Computed values

According to DFT-r2SCAN, ZnMoN2 (P63mc) has a calculated band-gap energy of 0.27 eV. According to DFT-r2SCAN, Mn2GeS4 (Pnma) has an enthalpy of formation of -0.81 eV/atom. According to DFT-HSE06, Ge2V3O8 (Cmce) has a calculated smallest valence-to-conduction band separation at the same k-point of 1.64 eV, a D_calc of 5.05 g/cm3 and an energy relative to the most stable decomposition products of 29 meV atom⁻¹. According to DFT-r2SCAN, Ti4Cu2O (Fd-3m) has a D_calc of 6.02 g/cm3, an energy relative to the most stable decomposition products of -37 meV atom⁻¹, an E_coh per atom of 5.17 eV/atom and a total DOS at the Fermi energy of 0.57 per eV per atom. According to DFT-r2SCAN, B₂LaPt₆ (P6/mmm, #191) has an enthalpy of formation of -0.76 eV/atom. At the r2SCAN+rVV10 level, Bi6WO12 (R-3) shows a volume of 15.2 Å³ per atom. According to DFT-r2SCAN, Fe₄HfMn (F4̄3m, #216) has a critical tensile strain ε_c at peak stress of 36 % and an ideal tensile strength along ⟨100⟩ of 26.38 GPa. At the DFT-HSE06 level, Ba(OH)Br (Pnma) shows a calculated band-gap energy of 5.75 eV. At the DFT-r2SCAN level, L12 GaNi₃ (110) shows an E_vac − E_F of 4.34 eV. According to DFT-HSE06, O₉ScV₃ (C2/c, #15) has a calculated band-gap energy of 4.11 eV. At the DFT-r2SCAN level, AsRhTi (210) (Pnma, #62) shows a surface formation energy of 1.43 J m-2. As measured, GeMgN2 (Pna21) has a band gap of 4.28 eV (film, optical transmittance). At the DFT-HSE06 level, wurtzite-derived GeMgN₂ shows a calculated smallest valence-to-conduction band separation at the same k-point of 4.14 eV and a calculated E_g^SOC of 4.14 eV. At the DFT-r2SCAN level, Ca₂Cu₃Rh (Cm, #8) shows a modulus of rigidity of 30 GPa and a modulus of elasticity of 78 GPa. Experimentally, Al2H6K2O7 (orthorhombic) has a density of 2.13 g/cm³. According to DFT-r2SCAN, Al₂H₆K₂O₇ (Aea2, #41) has a D_calc of 2.19 g/cm3, an energy relative to the most stable decomposition products of -7 meV atom⁻¹ and an E_coh per atom of 4.43 eV/atom. At the r2SCAN+DMFT at 600 K level, IrO₄Sc (P2₁/c, #14) shows a smaller of the magnetic-ion shares of the valence and conduction band edge states in DMFT, taken as 0 when no gap exists or a wide band sets it of 0.00 %. According to r2SCAN+DMFT at 600 K with a fixed double counting, paramagnetic, C₃Ta₂V₂ (C2/m, #12) has a DMFT gap in the paramagnetic phase of 0.0 eV, a DMFT mass enhancement of 1.16, a linear specific-heat coefficient γ (DMFT, per f.u.) of 9.3 mJ/(mol K²), a DMFT instantaneous local magnetic moment of 1.744 μ_B and a DMFT persistent local moment of 0.13 μ_B. At the a learned potential, at 300 K with vibrations, on a structure that the potential relaxed and DFT didn't level, cobalt blue (Al₂CoO₄) shows a vibrationally corrected equilibrium volume at room temperature (machine learning interatomic potential) of 9.50 Å³ per atom. At the DFT-r2SCAN level, La2Mn2O3Se2 (I4/mmm) shows a bulk modulus B_0 of 83 GPa. At the AFQMC on cohesion (with the RPA's size correction) level, CuSSeY (P3m1, #156) shows an AFQMC cohesive energy of 4.954 eV/atom and a proportion of the cohesion energy arising from correlation effects of 35 %. According to an optimally tuned hybrid with spin-orbit coupling, BeCdS₂ (I4̄2d, #122) has a calculated band-gap energy of 4.15 eV. According to DFT-r2SCAN, D03-ordered AlFe₃ (311) has an E_vac − E_F of 3.96 eV. According to DFT-r2SCAN, CuMnO₆Te (Pc, #7) has a maximum magnetic moment on an individual atom of 2.69 μ_B, a J_s of 0.25 T and a lowest energy among non-FM spin configurations, referenced to FM of -28 meV per magnetic atom. According to DFT-r2SCAN, Sc2MoO4(TeO3)2 (P21/c) has a modulus of rigidity of 29 GPa and a modulus of elasticity of 72 GPa. According to r2SCAN, with a whole hole, AlB2-type B₂Ti (element: B, hole: whole) has a B K-edge E_0 (first inflection, FCH) of 188.3 eV, a full-core-hole first-peak position in B 1s XAS of 192.0 eV, a X-ray absorption cross section at the first maximum of the boron K edge in the full-core-hole approximation of 1.977 Mb and a position of the boron K-edge absorption maximum in the full core-hole (FCH) approximation of 197.6 eV. According to DFT-r2SCAN, AlCu₂InSSe₃ (100) (P1, #1) has a surface formation energy of 0.44 J m-2. According to the relaxation of a second structure type (r2SCAN), Zn2OS (I-42d) has a ΔE_g (DFT) for the transition to the α-NaFeO₂-type phase of -1.72 eV and a ΔV/V_0 (original phase → α-NaFeO₂ type) of -15.7 %. According to DFT-r2SCAN, Ru₄SiV₃ (011̄5) (R3̄m, #166) has a surface formation energy of 2.60 J m-2. At the DFT-HSE06 level, Mn₅O₈ (C2/m, #12) shows an enthalpy of formation of -1.81 eV/atom. According to DFT-r2SCAN, AlOs₅Si₄ (P4/mmm, #123) has a modulus of rigidity of 120 GPa and a modulus of elasticity of 317 GPa. At the r2SCAN+DMFT at 600 K with a fixed double counting, paramagnetic level, Fe3Si2 (R-3m) shows a DMFT gap in the paramagnetic phase of 0.0 eV, a largest equal-time local moment along one axis in DMFT of 1.91 μ_B and a largest long-lived local moment along one axis in paramagnetic DMFT of 0.90 μ_B. At the a photovoltaic cell's simulation (drift-diffusion, with HSE06's gap and AMSET on r2SCAN's bands) level, Ba2AgInP2F2 (P-4m2) (light: 1069, lifetime: 1, gap: HSE06, bands: semilocal) shows a power conversion efficiency under 1069 nm laser illumination of 13.1 %, an open-circuit photovoltage under laser excitation at 1069 nm of 0.50 V, a J_sc/P_in (1069 nm laser) of 438 mA/W and a PV cell fill factor under monochromatic laser light at 1069 nm of 60 %. According to DFT-r2SCAN, PdSnSr (Pnma, #62) (non-spin-polarized) has a volume of 24.8 Å³ per atom.